Computed values

| formula | symmetry | system | functional | calculated direct gap E_g,dir [eV] | expt. |
|---|---|---|---|---|---|
| Na3H2At | I4/mmm, #139 | (001)-plane biaxial strain: -2% | rev-vdW-DF2 | 3.791 | - |
| ordered CdSe0.2Te0.8 | R3m, #160 | using the Hg5SeTe4 cell parameters | MS-PBEl | 0.615 | unstrained CdSe0.2Te0.8 (alloy, F-43m): band gap 1.43 eV (photoluminescence) |
| MgZn2SSe2 | I-4m2 | - | HSE06 | 3.064 | - |
| CuAg3Si2Se6 | P1, #1 | pressurized to 1 GPa | HSE06 | 1.824 | - |